Crystal & Space group & System & Method & Remark & Result & observed \\
\hline
Ru1 Si2 Ta2 & No. 12 & substitutional germanium on the silicon site (Ge_Si), 1/12 substitution & LDA & doubtful: it includes the strain energy of another functional's geometry & substitutional energy 0.84 eV & - \\
Bi2S2Se & - & sheet & LDA & - & electron affinity χ 5.44 eV & - \\
AuCu3Sn4 & P-3m1 & neutral Cu vacancy (site 3 of 4), 48-atom cell & r2SCAN & - & electronic density of states near the Fermi level (within about 0.4 eV) 0.332 states/eV per atom & - \\
CuSnSbSe3 & P21/m & (100) surface, 8.1 Å film & SevenNet-l3i5 (machine-learned potential) & - & specific surface energy 0.10 J m⁻² & - \\
HfTa2NbC4 & R3m & (11-20) surface, 7.9 Å film & HSE06 & doubtful: it includes the strain energy of another functional's geometry & specific surface energy 3.60 J m⁻² & - \\
RhTeCl & C2/m & sheet, 1 layer & r2SCAN+rVV10 & - & calculated Eg^dir 1.376 eV & bulk RhTeCl (C2/m): band gap = 0.7 eV (295 K, transmission EELS excitation onset) \\
In1 N3 Sc2 & No. 129 & - & HSE06 & - & calculated largest energy gap near the Fermi level 1.260 eV; calculated E_gap (HOMO-LUMO) 1.260 eV & - \\
Ti4C3Ge & P63/mmc & - & r2SCAN & - & electronic density of states near the Fermi level (within about 0.4 eV) 0.272 states/eV per atom & - \\